compound & symmetry & case & theory & remark & result & expt. \\
\hline
In$_{2}$CuMnS$_{4}$ & I-42m & Tl$_{In}$, 1 out of 8 & rMS-RPBEl & doubtful: the cells may differ in a second way, such as a distortion that only some of them made, so their differences needn't come from the stated change & mean density of states in a window of roughly ±0.4 eV centred on E$_{F}$ 0.204 states/eV per atom; spin polarization near the Fermi level -31.85 %; total magnetization of the cell 19.03 Bohr magnetons & - \\
Cd2Hg2SeTe3 & Pmm2 & As substituting for Te (site 1 of 2), 1 in 12 & optB86b-vdW & - & calculated energy gap between occupied and unoccupied states 0.000 eV & - \\
(110) W$_{4}$Rh$_{5}$Zn surface & P4/mmm & 3.9 Å thick layer & HISS & - & calculated energy gap 0.0 eV & - \\
(110) RbAlO$_{2}$ surface & I-42d & 15.8 Å thick layer & DFT (PBEsol) & - & IP 4.7 eV & - \\
(100) Cd$_{2}$SnGeAs$_{4}$ surface & I-4 & 9.0 Å thick layer & r2SCAN meta-GGA & - & calculated minimum direct band gap 0.733 eV & - \\
TiAl5 & C2/m & (100) surface, 11.7 Å film & r2SCAN meta-GGA & - & γ$_{surf}$ 1.1 J/m^2 & - \\
ScVO$_{4}$ & C2/c & - & vdW-DF2 & - & calculated widest band gap in the vicinity of the Fermi level 2.359 eV; calculated energy gap between occupied and unoccupied states 2.359 eV & ScVO4 (I41/amd): optical gap 3.49 eV (77 K, lowest band of the luminescence excitation spectrum) \\
Cd$_{4}$Zn$_{2}$S$_{5}$Se & P3m1 & V$_{Cd}^{×}$ (site 2 of 4), 36 atoms per supercell, pure elements as reference & DFT (PBEsol) & - & energy of formation 3.6 eV & - \\